DFT results

intermetallic TiV2Ru (Immm) by HSE12s => atomic volume 13.6 Å3/atom
strontium titanium aluminum oxide Sr3TiAl2O9 (P-3m1), +1% equibiaxial strain in (0001) by SG4 => atomic volume 11.4 Å3/atom
Cu2CdSnSTe3 (Cm), at 2 GPa by HISS+SOC => atomic volume 26.7 Å3/atom
intermetallic Zr2TiAu (P42/mmc) by EAM (force field) => atomic volume 21.4 Å3/atom
intermetallic Mn2PtNi9 (P-3m1) by HSE12 => atomic volume 12.3 Å3/atom
Rb2LiSbCl6 (Fm-3m) by r2SCAN => atomic volume 27.8 Å3/atom
HfPdCuSn (F-43m) by PBEsol => atomic volume 16.7 Å3/atom
KLi2As (R-3m) by LDA => atomic volume 21.9 Å3/atom
silver zinc aluminum sulfide AgZn2AlS4 (I-42m) by PBEsol => atomic volume 19.9 Å3/atom
Mg3ZnO4 (Pmmm) by r2SCAN => atomic volume 9.4 Å3/atom
CsLaS2O8 (P-3m1) by BEEF-vdW => atomic volume 20.8 Å3/atom [experiment: CsLaS2O8 (P21/c): volume = 15.53 Å³/atom (diffraction)]
intermetallic Ir2CdAl (P4/mmm) by rev-vdW-DF2 => atomic volume 15.3 Å3/atom
SrCuAgGeS3Se (P1), at 4 GPa by r2SCAN => atomic volume 20.5 Å3/atom
intermetallic NbTaWMo (Pmmm) by r2SCAN => atomic volume 16.7 Å3/atom
chalcopyrite NaPN2 by PBEsol => atomic volume 10.8 Å3/atom [experiment: volume = 10.78 Å³/atom (diffraction)]
Zn4SSeTe2 (Cm), uniaxial strain ∥ [010]: -1.5% by N12 => atomic volume 24.3 Å3/atom